Calculated properties

GGA-PBEsol gives ordered RuGe0.5Si0.5 in P2_1 a minimum distance from Ru to its nearest neighbors of 2.395 Å and a first-shell Ru bond distance (max.) of 2.952 Å.
GGA-PBEsol predicts that ScAgZr2O6 in I-42m (on the lattice of ScAgTi2O6) has an average nearest-neighbor distance of 2.032 Å and an average Zr-site bond length (6 nearest neighbors) of 1.978 Å.
rev-vdW-DF2 predicts that PbSiCSn in P3m1 (at 8 GPa) has an a-axis length of 3.200 Å, a lattice constant c of 25.02 Å, a crystallographic density D_x of 8.216 g/cm3, an average nearest-neighbor distance of 2.370 Å, a minimum distance from C to its nearest neighbors of 1.915 Å and a first-shell C bond distance (max.) of 2.166 Å.
revPBE predicts that niccolite (NiAs) (started as P63/mmc) (remark: doubtful) has an average v_F of 4.969 10⁵ m/s.
GGA-PBE gives rock-salt HfC in Fm-3m (remark: without LO-TO splitting) a highest optical phonon frequency at Γ of 429 1/cm.
GGA-PBEsol gives TiNiGe2 in Pmn2_1 (-2.25% uniaxial strain along [100], other dimensions held) a density of electronic states g(E) within roughly 0.2 eV on either side of the Fermi level of 0.401 states/eV per atom, an elastic strain energy of 6.741 meV atom⁻¹ and an axial stress under uniaxial loading (tensile positive) of -6.168 GPa.
GGA-PBEsol gives PbBi2SnO6 in R32 (at 7.5 GPa) a volume of 15.2 Å3/atom.
PBE+D3(BJ) gives TaWSSe3 in P3m1 (-2% uniaxial strain along [11-20]) an a-axis length of 3.317 Å, a lattice constant c of 12.55 Å, a crystallographic density D_x of 8.915 g/cm3, an average nearest-neighbor distance of 2.510 Å, a minimum distance from W to its nearest neighbors of 2.531 Å and a first-shell W bond distance (max.) of 2.547 Å.
GGA-PBE predicts that Ho2NiGe3 in P6/mmm has a volume of 19.5 Å3/atom.
GGA-PBEsol gives GaAl3B2N6 in P3m1 a conduction-band effective mass of 0.40 m_e.
Experiment gives HfH2 (I4/mmm) a formation enthalpy of -142 kJ/mol, or -0.4906 eV/atom (H2 reaction calorimetry at 334 K). rSCAN predicts that fluorite HfH2 in Fm-3m has a ΔE_f of -0.55 eV/atom.
Measurements on Ta2O5 (phase not stated) find a formation enthalpy of -489 kcal/mol (298 K). r²SCAN predicts that Ta2O5 in Cmmm has a ΔE_f of -3.07 eV/atom.
HSE06@PBE gives Li4GeCO6 in C2 (at 4 GPa) a calculated band gap E_g of 6.41 eV.
GGA-PBEsol gives RuCoPtNi in Pmmm a crystallographic density D_x of 13.87 g/cm3, an average nearest-neighbor distance of 2.559 Å, an a-axis length of 3.540 Å, a b-axis lattice constant of 3.696 Å, a lattice constant c of 3.785 Å and an average Ru-site bond length (12 nearest neighbors) of 2.599 Å.
Experimentally, AlSb (F-43m) has a smallest direct gap of 2.21 eV (298 K). GGA-PBEsol gives wurtzite AlSb a calculated E_g^dir of 0.883 eV.
GGA-PBEsol predicts that CuMnSb in I-4m2 (-1% biaxial strain in the (001) plane) has a magnetic moment of 0.00 μB per atom.
Experimentally, ZrTe2 (P-3m1) has a = 3.95 Å (CdI2 type) and a density of 6.38 g/cm³. PBE+D3(BJ) gives ZrTe2 in P-3m1 an a-axis length of 3.877 Å, a lattice constant c of 6.540 Å, a crystallographic density D_x of 6.757 g/cm3 and an average nearest-neighbor distance of 2.887 Å.
PET-OMat-S (machine-learned potential) predicts that monoclinic Cr3Se4 in C2/m (+0.8% uniaxial strain along [010]) has a volume of 20.1 Å3/atom.
GGA-PBEsol gives TiMoCo2Si2 in Pmc2_1 (at 4 GPa) a volume of 12.2 Å3/atom.
GGA-PBEsol gives 2H-SiC in P6_3mc (-0.75% biaxial strain in the (0001) plane) an out-of-plane strain ε_⊥ for the (0001) orientation of 0.160 %.
WC predicts that Mn3AuZn4 in Cmmm has a volume of 13.6 Å3/atom.
GGA-PBE predicts that FeCo2NiB4 in Pm has an a-axis length of 3.933 Å, a b-axis lattice constant of 3.035 Å, a lattice constant c of 5.249 Å, a crystallographic density D_x of 7.307 g/cm3, an average nearest-neighbor distance of 1.958 Å and a conventional unit-cell parameter β of 90.83 °.
GGA-PBEsol gives ε-FeSi (+1% biaxial strain in the (111) plane) a volume of 11.0 Å3/atom.
PBE+D3(BJ) gives ScSb3Se2Te4 in R3m (remark: doubtful: the gap is so narrow that the bands may be inverted) a conduction-band effective mass of 0.18 m_e.
GGA-PBEsol gives NaVSe2 in R-3m (on the lattice of NaInSe2) an average nearest-neighbor distance of 2.771 Å and an average V-site bond length (6 nearest neighbors) of 2.643 Å.
HSE gives B3PAsSb in P3m1 a calculated E_g^dir of 2.117 eV.
When Si0.5Ge0.5 (diamond-type random alloy, Fd-3m) is measured, the highest zone-centre phonon is 490 cm⁻¹ (film, 300 K, Raman scattering). GFN1-xTB (tight binding) gives ordered Si0.5Ge0.5 in Imm2 (+1% biaxial strain in the (001) plane) (remark: without LO-TO splitting) a highest optical phonon frequency at Γ of 423 1/cm.
GGA-PBEsol predicts that Ta2WMo2 in Fmmm has an a-axis length of 3.185 Å, a b-axis lattice constant of 4.556 Å, a lattice constant c of 22.37 Å, a crystallographic density D_x of 15.10 g/cm3, an average nearest-neighbor distance of 2.724 Å and a minimum distance from Mo to its nearest neighbors of 2.667 Å.
r²SCAN predicts that W7Mo in P-4m2 has a density of electronic states g(E) within roughly 0.2 eV on either side of the Fermi level of 0.297 states/eV per atom.
PET-OMat-S (machine-learned potential) predicts that MnRu2Co in P3m1 has a frequency of the lowest Γ-point optical mode (negative values denote imaginary frequencies) of 137.4 1/cm.
WC gives TaMo2N3 in P-3m1 (at 3 GPa) a calculated band gap E_g of 0.00 eV.
As measured, unstrained HfO2 (P21/c) has a highest zone-centre phonon of 773 cm⁻¹ (Raman scattering). GGA-PBEsol predicts that rutile HfO2 in P4_2/mnm (+2.4% uniaxial strain along [100]) (remark: without LO-TO splitting) has a highest optical phonon frequency at Γ of 790 1/cm.